DFT results

vanadium oxide (V2O5) (Pmmn) | HSE | calculated minimum direct energy gap 4.07 eV | D_calc 3.12 g/cm3 | energy relative to competing phases -34 meV per atom [experimental value: smallest direct gap = 2.3 eV (powder, diffuse reflectance), density = 3.34 g/cm³]
cesium titanium sulfide (Cs2TiS3) (Cmcm), (111) surface | r²SCAN | ionisation energy 4.51 eV
Sc4PdZn3 intermetallic (Im-3m) | r²SCAN | D_calc 5.47 g/cm3 | energy relative to competing phases 0 meV per atom | cohesive energy per atom 3.61 eV atom⁻¹ | D(EF) 0.70 per eV per atom
rock-salt ScP (Fm-3m) | r²SCAN | G 70 GPa | Young's modulus 171 GPa
sodium rhenium nitride (Na4ReN3) (Cc) | r²SCAN | D_calc 4.07 g/cm3 | energy relative to competing phases -16 meV per atom | cohesive energy per atom 3.70 eV atom⁻¹
(SOF3)(AsF6) (Pnma) | r²SCAN+rVV10 | K0 18 GPa
thallium mercury tin selenide (Tl2HgSnSe4) (I-42m), (110) surface | r²SCAN | ionisation energy 4.70 eV
ZnGaON (Pmc21) | r²SCAN | G 66 GPa | Young's modulus 175 GPa
niobium beryllium carbide (Nb4BeC2) (Cmcm) | r²SCAN | D_calc 7.32 g/cm3 | energy relative to competing phases -3 meV per atom | cohesive energy per atom 6.94 eV atom⁻¹ | D(EF) 0.35 per eV per atom
sodium aluminum hydride (Na3AlH6) (P21/c), (10-2) surface | r²SCAN | surface energy per unit area 0.48 J m-2
strontium cobalt germanide (SrCoGe3) (I4mm) | r²SCAN | ΔHf -0.35 eV atom⁻¹
barium iron niobium oxide (Ba4FeNbO8) (P21/c) | HSE | volume 16.8 A^3/atom
BaRuO4 (P21/c) | PBEsol+DMFT at 600 K | magnetic-ion PDOS normalized to the total DOS at the poorer DMFT gap edge (0 when the gap is absent or determined by a wide band) 46 %
cerium palladium gallium silicide (CePd2GaSi) (P4/nmm), (112) surface | r²SCAN | surface energy per unit area 1.20 J m-2
yttrium vanadium oxide (Y3VO6) (R-3) | r²SCAN+U | Li insertion capacity 32 mAh/g
manganocolumbite (MnNb2O6) | r²SCAN | volume 11.7 A^3/atom [experimental value: volume = 11.73 Å³/atom (diffraction)]